Computed values

* Gd$_2$MoO$_6$ (space group I$\bar{4}$2m), pressure: 16 GPa: HSE06 largest local magnetic moment (spin contribution) 6.837 μ_B
* MnReIr$_8$ (space group P4/m), parallel spins: HSE06 largest local magnetic moment (spin contribution) 3.915 μ_B
* BaCaIr2O8 (space group C2): HSE06 largest local magnetic moment (spin contribution) 0.525 μ_B
* ZrRuCoGa (space group P$\bar{4}$2m): PBEsol (remark: doubtful) largest local magnetic moment (spin contribution) 0.248 μ_B
* RuTaO$_4$ (space group P2/c): MN15-L largest local magnetic moment (spin contribution) 0.903 μ_B
* CuTiO3 (space group Pnma): r2SCAN largest local magnetic moment (spin contribution) 0.642 μ_B, median optical excitation energy 2.922 eV
* Cu$_2$FeSiS$_4$ (space group Pmn2$_1$), parallel spins: PBEsol largest local magnetic moment (spin contribution) 3.069 μ_B; vs measured: Cu2FeSiS4 (Pmn21): ordered moment 2.9 μB (for Fe, give or take 0.1, at 2 K, by neutron diffraction, on a powder)
* sodium manganese dioxide (space group P2/c): HLE17 largest local magnetic moment (spin contribution) 3.801 μ_B; vs measured: NaMnO2 (C2/m): ordered moment 2.92 μB (for Mn, neutron powder diffraction)
* Ca$_2$CrO$_3$I (space group P4/nmm): HSE06+D3(BJ) largest local magnetic moment (spin contribution) 2.500 μ_B
* trirutile Ta$_2$VO$_6$, +1% isotropic strain within the (001) plane: EV93 (remark: not the ground state) largest local magnetic moment (spin contribution) 2.432 μ_B, median optical excitation energy 1.754 eV
* chromium(III) oxychloride, 2D sheet, +0.5% in-plane uniaxial strain perpendicular to the shortest lattice vector: PBEsol largest local magnetic moment (spin contribution) 2.397 μ_B, E$_{strain}$ 0.267 meV/atom, uniaxial membrane stress (negative in compression) 0.925 N/m
* Ti$_3$Se$_4$ (space group C2/m), pressure: 4 GPa: PBEsol (remark: doubtful) largest local magnetic moment (spin contribution) 0.000 μ_B
* KVSe2O8 (space group C2/m): HSE06 largest local magnetic moment (spin contribution) 1.850 μ_B
* MnPtSe$_4$ (space group C2/m): rev-vdW-DF2 largest local magnetic moment (spin contribution) 2.801 μ_B
* LiAg$_2$NiO$_3$ (space group P1): r2SCAN largest local magnetic moment (spin contribution) 0.740 μ_B
* MoInF6 (space group Fm-3m): TASK largest local magnetic moment (spin contribution) 2.725 μ_B
* MgMnCoPt (space group F$\bar{4}$3m): PBEsol largest local magnetic moment (spin contribution) 3.137 μ_B
* M-type GdTaO4 (space group C2/c): PBEsol largest local magnetic moment (spin contribution) 6.784 μ_B
* ScCr$_2$AlO$_6$ (space group R3), +1.6% [0001] uniaxial strain, lateral dimensions fixed: MGGAC largest local magnetic moment (spin contribution) 2.878 μ_B
* Rb$_2$CoF$_6$ (space group Fm$\bar{3}$m), [001] axis strained uniaxially by -2.4%: HSE06 largest local magnetic moment (spin contribution) 1.009 μ_B
* Gd3Ga5O12 (space group Ia-3d): PBEsol+SOC largest local magnetic moment (spin contribution) 6.743 μ_B, highest atom-resolved orbital moment m$_L$ in absolute value 0.016 μ_B
* Rb$_2$MoOCl$_5$ (space group I4mm): mBJ largest local magnetic moment (spin contribution) 0.943 μ_B
* manganese(II) perrhenate (space group P$\bar{3}$m1), +0.5% isotropic strain within the (0001) plane: PBEsol (remark: not the ground state) largest local magnetic moment (spin contribution) 4.658 μ_B
* Ag2CuF4 (space group Cmce), +1% biaxial strain in the (001) plane: RS-DDH largest local magnetic moment (spin contribution) 0.786 μ_B
* Cs$_4$IrS$_4$ (space group C2/m), +3% [100] uniaxial strain, lateral dimensions fixed: HLE17 (remark: not the ground state) largest local magnetic moment (spin contribution) 1.446 μ_B
* Mg$_3$MnO$_4$ (space group Cmmm): PBEsol+SOC largest local magnetic moment (spin contribution) 4.366 μ_B, highest atom-resolved orbital moment m$_L$ in absolute value 0.001 μ_B
* InMgTiCl$_6$ (space group P312): vdW-DF-C09 largest local magnetic moment (spin contribution) 0.895 μ_B
* ZrVI$_6$ (space group P$\bar{3}$1m): HSE06+D3(BJ) largest local magnetic moment (spin contribution) 2.586 μ_B
* Cd2FeHgTe4 (space group Pmm2), +2.25% uniaxial strain along [010]: r2SCAN largest local magnetic moment (spin contribution) 3.436 μ_B, E$_{strain}$ 2.208 meV/atom, axial stress under uniaxial loading (tensile positive) 0.938 GPa
* VSe (space group Cmcm): PBE0-1/3 largest local magnetic moment (spin contribution) 2.558 μ_B
* CsErO$_2$ (space group R$\bar{3}$m): r2SCAN largest local magnetic moment (spin contribution) 2.858 μ_B
* SrMoF$_6$ (space group C2/m): HSE06 largest local magnetic moment (spin contribution) 1.733 μ_B